Computed values

Within mBEEF, cubic Co₃Ni (Pm3̄m) (8 GPa) (remark: doubtful: the cells may be in different spin or electronic states, so their differences needn't come from the stated change) is found to have a magnetic moment of 1.6 μ_B/atom.
Within PET-OMat-S (machine-learned potential), trigonal ZrNbC₂ (P3̄m1) is found to have a c44 of 182.4 GPa, a νH of 0.228, a speed of sound (longitudinal, polycrystalline) of 8.112 km s⁻¹, a transverse elastic wave velocity in the polycrystal of 4.818 km s⁻¹ and an elastic Debye temperature θD of 690.1 K.
Within rev-vdW-DF2, trigonal SnPt₂S₄Se₂ (P3m1) ((0001)-plane biaxial strain: -0.75%) is found to have a calculated minimum vertical band gap of 0.848 eV.
monoclinic CdSbO₂F (P2₁/m) (under uniaxial strain of -1% in the [010] direction) was studied in SevenNet-l3i5+D3(BJ) (machine-learned potential), where its strain-induced change in total energy equals 0.415 meV atom⁻¹ and its uniaxial normal stress (compression negative) equals -0.846 GPa.
Within DFT-PBEsol, tetragonal Fe₂CrCSn (P4/mmm) ((001)-plane biaxial strain: -2%) is found to have an ε⊥ (normal to the (001) plane) of 0.999 %.
Within DFT-r2SCAN, tetragonal Pu₃Al (P4mm) ((001)-plane biaxial strain: +3.6%) is found to have a density of electronic states g(E) within roughly 0.4 eV on either side of the Fermi level of 1.407 states/eV per atom and a maximum site-projected spin moment of 4.534 Bohr magnetons.
Within DFT-r2SCAN, orthorhombic TiTaRh₅Pt (Pmm2) (lattice parameters set to TiTaCo₅Pt values) is found to have a mean distance to the closest neighbouring atom of 2.548 Å and an average Rh-site bond length (12 nearest neighbors) of 2.572 Å.
Within DFT-PBEsol, rhombohedral Mg₄Pt₂Ag (R3̄m) ((0001)-plane biaxial strain: -2.4%) is found to have an atomic volume of 17 Å3/atom.
Within rev-vdW-DF2, trigonal In₄Ga₂Se₅S (P3m1) (under uniaxial strain of -1.2% in the [11̄00] direction) is found to have a calculated minimum vertical band gap of 0.298 eV.
tetragonal Al₅PBi₂Sb₂ (I4̄m2) was studied in DFT-PBEsol, where its hole effective mass (harmonic mean over directions) equals 0.093 mₑ.
In experiments on unstrained Ga2Se2Te (I41md), the volume is 28.26 Å³/atom (diffraction). tetragonal Ga₂Se₂Te (I4₁md) ((100)-plane biaxial strain: -0.5%) was studied in DFT-PBEsol, where its atomic volume equals 28 Å3/atom.
Within mTASK, LiZnCdGaSe4 (I-4) (+2.25% biaxial strain in the (110) plane) is found to have a calculated minimum vertical band gap of 2.979 eV.
Within MACE-MPA-0 (machine-learned potential), tetragonal Nb₃WFe₂ (P4/mmm) is found to have a lowest optical-branch frequency at the BZ center (negative for an imaginary mode) of 77.84 cm⁻¹.
tetragonal Ag₅Au₃ (P4/mmm) was studied in DFT-r2SCAN, where its calculated density equals 13.49 g cm⁻³, its mean distance to the closest neighbouring atom equals 2.888 Å, its unit-cell parameter a equals 2.888 Å, its length of lattice vector c equals 16.67 Å and its mean radius of the first coordination shell around the gold site equals 2.983 Å.
orthorhombic Hg₈SeTe₇ (Pmm2) was studied in MACE-MPA-0 (machine-learned potential) (remark: without LO-TO splitting), where its highest optical phonon frequency at Γ equals 137 cm⁻¹.
Experiment gives SrO2 (I4/mmm) a volume of 13.76 Å³/atom (diffraction). Within PET-OMat-S (machine-learned potential), monoclinic SrO₂ (C2/c) is found to have an atomic volume of 16 Å3/atom.